First-principles data

According to EAM (force field), hcp Ag (space group P63/mmc) (-1.5% biaxial strain in the (0001) plane) has an atomic volume of 17 Å3/atom. In the lab, unstrained Ag (P63/mmc) shows a volume of 17.81 Å³/atom (diffraction).

According to rev-vdW-DF2, Li2HCl (space group R-3m) has an atomic volume of 13 Å3/atom.

At the MACE-MPA-0 (machine-learned potential) level, Ni4AgCuSn2 (space group R-3m) (-0.75% biaxial strain in the (10-10) plane) shows an atomic volume of 14 Å3/atom.

According to rev-vdW-DF2, orthorhombic germanium monosulfide (space group Pnma) (+2% biaxial strain in the (100) plane) has an atomic volume of 21 Å3/atom. Measurements on unstrained GeS (Pnma) find a volume of 20.48 Å³/atom (diffraction).

At the PET-OMat-S (machine-learned potential) level, MnFe3 (space group P2/m) shows an atomic volume of 11 Å3/atom.

At the MACE-MPA-0+D3(BJ) (machine-learned potential) level, Hg$_6$S$_2$SeTe$_3$ (space group Cm) (+2% biaxial strain in the (001) plane) shows an atomic volume of 31 Å3/atom.

At the DFT-PBEsol level, Ge4S2SeTe (space group Cm) shows an atomic volume of 22 Å3/atom.

According to GFN1-xTB (tight binding), AlB$_7$N$_8$ (space group Pmm2) (remark: doubtful: it relaxed to a cell whose proportions differ from the given one's by over 8%) has an atomic volume of 11 Å3/atom.

According to r²SCAN+rVV10, diplatinum silicide (space group P6$_3$/mmc) (at 16 GPa) has an atomic volume of 14 Å3/atom. Experiment gives Pt2Si (I4/mmm) at ambient pressure a volume of 15.49 Å³/atom (diffraction).

At the DFT-PBE level, Ba2SrZr3O9 (space group Amm2) shows an atomic volume of 15 Å3/atom.

At the GFN1-xTB (tight binding) level, ordered Sn$_{0.5}$Ge$_{0.25}$Si$_{0.25}$ (space group P$\bar{4}$m2) shows an atomic volume of 28 Å3/atom.

According to MACE-MPA-0 (machine-learned potential), SnPb (space group Pm$\bar{3}$m) has an atomic volume of 30 Å3/atom.

According to r²SCAN+D3(BJ), oxygen (space group P3$_2$21) has an atomic volume of 12 Å3/atom.

According to DFT-PBE, vanadium monoxide (space group I4/mmm) (at 2 GPa) has an atomic volume of 10 Å3/atom. When VO (Fm-3m) at ambient pressure is measured, the volume is 8.57 Å³/atom (diffraction).

At the DFT (LDA) level, Mg$_2$SrAs$_2$ (space group P$\bar{3}$m1) shows an atomic volume of 24 Å3/atom.

According to DFT (LDA), tetragonal rutile tin dioxide (+1% biaxial strain in the (001) plane) has an atomic volume of 12 Å3/atom. As measured, unstrained SnO2 (P42/mnm) has a volume of 11.92 Å³/atom (diffraction).

According to DFT-r2SCAN, PbSi9 (space group R3m) has an atomic volume of 22 Å3/atom.

At the DFT-PBE level, GeSiN$_2$O (space group P2$_1$) (-0.75% biaxial strain in the (100) plane) shows an atomic volume of 13 Å3/atom.

According to DFT-PBEsol, Zn2TiSnO6 (space group R3) (+0.5% uniaxial strain along [0001]) has an atomic volume of 11 Å3/atom.

According to MACE-MPA-0 (machine-learned potential), Nb$_2$Zr$_2$HfC$_2$N$_3$ (space group Imm2) (+1.6% uniaxial strain along [100]) has an atomic volume of 12 Å3/atom.

According to MACE-MPA-0 (machine-learned potential), Cu2ScGaO4 (space group P-3m1) has an atomic volume of 12 Å3/atom.

According to DFT-PBEsol, berthierite (FeSb$_2$S$_4$) (space group Pnma) (-1.2% biaxial strain in the (001) plane) has an atomic volume of 19 Å3/atom. Measurements on unstrained FeSb2S4 (Pnma) find a volume of 21.65 Å³/atom (diffraction).

According to DFT (LDA), cuprite copper(I) oxide has an atomic volume of 12 Å3/atom. In the lab, it shows a volume of 12.96 Å³/atom (diffraction).

At the PBEsol+U+SOC level, cubic PTO (space group Pm$\bar{3}$m) shows an atomic volume of 12 Å3/atom. In the lab, PbTiO3 (P4mm) shows a volume of 12.63 Å³/atom (diffraction).